Calculated properties

tetragonal Pb₂ZrNbO₆ (P4/mmm, tetragonal) by MACE-MPA-0 (machine-learned potential) (remark: without LO-TO splitting) -> highest-frequency Γ mode without LO–TO splitting 615 cm-1
trigonal MnFe₂ (P3̄m1, trigonal), biaxially strained by -4.5% in the (0001) plane by PBEsol -> D(E) averaged from about 0.2 eV below to about 0.2 eV above EF 1.491 states/eV per atom, mean Fermi velocity ⟨vF⟩ 3.207 10⁵ m/s
tetragonal Hf₃Nb₂O₁₀ (I4/mmm, tetragonal), +2.4% (001) biaxial strain, out-of-plane dimension fixed by PBEsol (remark: doubtful: the average over energy may be far from the value at the Fermi level itself, and can even change the other way) -> D(E) averaged from about 0.4 eV below to about 0.4 eV above EF 0.530 states/eV per atom
trigonal Ta₃Nb₃C₂As₄ (P3̄m1, trigonal) by r2SCAN -> calculated VBM–CBM gap 0.0 eV
tetragonal ordered InP₀.₅As₀.₅ (P4̄m2, tetragonal), biaxially strained by +1.6% in the (110) plane by GFN1-xTB (tight binding) -> lowest Γ-point phonon frequency excluding acoustic modes (imaginary reported as negative) 36.73 cm-1
rhombohedral ordered Ge₀.₂₅Si₀.₇₅ (R3m, rhombohedral) by PBEsol -> lowest Γ-point phonon frequency excluding acoustic modes (imaginary reported as negative) 90.57 cm-1
orthorhombic CsCu₂Cl₃ (Cmcm, orthorhombic), biaxially strained by +4.5% in the (001) plane by PBEsol -> energy relative to the unstrained structure 4.336 meV atom⁻¹, average in-plane stress (tensile positive) 0.723 GPa
3R-gallium selenide by GW (G₀W₀@PBEsol) -> calculated lowest direct band-gap energy E_dir 1.906 eV; vs measured: band gap = 2.0 eV